Calculated properties

When InSn₂N [P6₃/mmc, No. 194] is calculated with GGA-PBE, the cell volume per atom is 21.5 Å³/atom.

We ran DFT-LDA on SiGe3O8 [Immm] and found that its cell volume per atom is 8.9 Å³/atom.

We ran GGA-PBEsol on L12 Pd3Sn [Pm-3m] and found that its cell volume per atom is 16.2 Å³/atom. When it is measured, the volume is 15.61 Å³/atom (diffraction).

When rhombohedral NaNbO₃ [R3c, No. 161] is calculated with MACE-MPA-0+D3(BJ) (machine-learned potential), the cell volume per atom is 12.3 Å³/atom. Measurements on it find a volume of 11.93 Å³/atom (84 K, diffraction).

When ordered Nb₀.₅Ta₀.₅SSe [P3m1, No. 156] is calculated with rev-vdW-DF2, the cell volume per atom is 20.8 Å³/atom.

When FeCoB [Ima2, No. 46] (+0.75% biaxial strain in the (001) plane) is calculated with GGA-PBEsol, the cell volume per atom is 8.6 Å³/atom.

We ran MACE-MPA-0 (machine-learned potential) on nickeline (NiAs) and found that its cell volume per atom is 14.6 Å³/atom. Experimentally, NiAs (P63/mmc) has a volume of 14.07 Å³/atom (diffraction).

We ran r²SCAN on ScAl₃C₃ [P-6m2, No. 187] and found that its cell volume per atom is 13.4 Å³/atom. Measurements on ScAl3C3 (P63/mmc) find a volume of 11.68 Å³/atom (diffraction).

We ran GFN1-xTB (tight binding) on InB₃P₄ [P-43m, No. 215] (+1.6% uniaxial strain along [111]) and found that its cell volume per atom is 15.7 Å³/atom.

When TaS₂ [Pa-3, No. 205] is calculated with SevenNet-0 (machine-learned potential), the cell volume per atom is 18.9 Å³/atom. As measured, TaS2 (Fmm2) has a volume of 35.06 Å³/atom (diffraction).

We ran GGA-PBE on ordered In₀.₂₅Ga₀.₂₅Al₀.₅N [P3m1, No. 156] and found that its cell volume per atom is 12.2 Å³/atom.

When HfSi3C4 [P3m1] (at 15 GPa) is calculated with r²SCAN, the cell volume per atom is 10.9 Å³/atom.

We ran PET-OMat-S (machine-learned potential) on alpha-quartz SiO₂ and found that its cell volume per atom is 13.3 Å³/atom. When it is measured, the volume is 12.58 Å³/atom (diffraction).

We ran GGA-PBEsol on W₆Ag [Fmmm, No. 69] (+1.6% biaxial strain in the (100) plane) and found that its cell volume per atom is 16.2 Å³/atom.

When LiFeP₂O₇ [P2₁, No. 4] (-3% biaxial strain in the (001) plane) is calculated with CHGNet 0.3.0 (machine-learned potential), the cell volume per atom is 11.8 Å³/atom. In experiments on unstrained LiFeP2O7 (P21), the volume is 11.51 Å³/atom (diffraction).

We ran GGA-PBEsol on Fe₂Ni₅ [C2/m, No. 12] (+1.5% biaxial strain in the (001) plane) and found that its cell volume per atom is 10.8 Å³/atom.

We ran PBE+D3(BJ) on WSSe [R3m, No. 160] and found that its cell volume per atom is 18.5 Å³/atom.

We ran revPBE on Cu₆S₅Te [P3m1, No. 156] and found that its cell volume per atom is 19.7 Å³/atom.

We ran GGA-PBEsol on OsRu₃Sb₈ [C2/m, No. 12] and found that its cell volume per atom is 21.1 Å³/atom.

When Mo3WS8 [Imm2] (+2% biaxial strain in the (010) plane) is calculated with optB88-vdW, the cell volume per atom is 19.1 Å³/atom.

When ordered W₀.₅Mo₀.₅N [Imm2, No. 44] (+2.4% uniaxial strain along [010]) is calculated with SCAN, the cell volume per atom is 10.2 Å³/atom.

When AgCd2CCl [Pmm2] (Pmm2 order) is calculated with GGA-PBE, the cell volume per atom is 18.9 Å³/atom.

When ordered Sn₀.₅Ge₀.₅O₂ [Cmmm, No. 65] (+0.8% uniaxial strain along [100]) is calculated with PET-MAD-S 1.6+D3(BJ) (machine-learned potential), the cell volume per atom is 10.7 Å³/atom.

We ran GGA-PBEsol on ZnP₄ [P4₁2₁2, No. 92] (+1.2% uniaxial strain along [100]) and found that its cell volume per atom is 17.8 Å³/atom.